Computed values

Q: What does r2SCAN-L give for MnP-type PtSi?
A: The length of lattice vector a is 5.687 angstrom, the b-axis length is 3.617 angstrom and the lattice parameter c is 5.987 angstrom.
As measured, PtSi (Pnma) has a = 5.577 Å (diffraction, on the paper's own axes).

Q: What does DFT-LDA give for natisite-type TiLi2GeO5?
A: The length of lattice vector a is 6.572 angstrom and the lattice parameter c is 4.270 angstrom.
In experiments on TiLi2GeO5 (P4/nmm), a = 6.611, c = 4.437 Å (X-ray powder diffraction).

Task: estimate the HSE06+D3 result for C15 Rh2La [Fd-3m, No. 227].
Answer: length of lattice vector a 7.490 angstrom
When it is measured, a = 7.628 Å (diffraction).

Task: estimate the revPBE result for 1T-PtS2 [P-3m1, No. 164] (remark: it relaxed far from the starting structure).
Answer: length of lattice vector a 3.594 angstrom and lattice parameter c 8.190 angstrom
Experimentally, it has a = 3.54, c = 5.02 Å (CdI2 type (C6)).